| crystal | symmetry | method | computed minimum direct band gap with spin-orbit coupling [eV] | measured |
|---|---|---|---|---|
| AsCl2Ir | P3m1 | r2SCAN+rVV10 | 2.01 | - |
| Ga4GeSb2Te | I-42m | r2SCAN+rVV10 | 0.36 | - |
| Cs2UO2(P2O7) | Pmmn | r2SCAN meta-GGA | 2.32 | - |
| CsHg(NO3)Cl2 | P63/mmc | r2SCAN meta-GGA | 3.46 | band gap = 3.1 eV |
| MgO8PbS2 | C2/m | r2SCAN meta-GGA | 4.46 | - |
| Bi2KRbSn2 | P3m1 | r2SCAN+rVV10 | 0.19 | - |
| Na3ThBr7 | Cm | r2SCAN+rVV10 | 3.80 | - |
| BiCl6K2Na | P21/c | r2SCAN+rVV10 | 3.40 | - |
| O8Pt3Sr2 | C2/m | r2SCAN meta-GGA | 1.57 | - |
| FK2O3Ta | I4mm | r2SCAN meta-GGA | 3.64 | - |
| Bi2FeHf2Ni | I-42d | r2SCAN meta-GGA | 1.14 | - |
| F2O2W | Cc | r2SCAN+rVV10 | 3.59 | - |
| ScTe3Y | P21/m | r2SCAN+rVV10 | 0.45 | - |
| AuSbSe3 | C2/m | r2SCAN+rVV10 | 0.48 | - |
| Br4CaPb | P2/m | r2SCAN+rVV10 | 3.19 | - |
| Ca2Sb2Zn | Cmc21 | r2SCAN+rVV10 | 0.60 | - |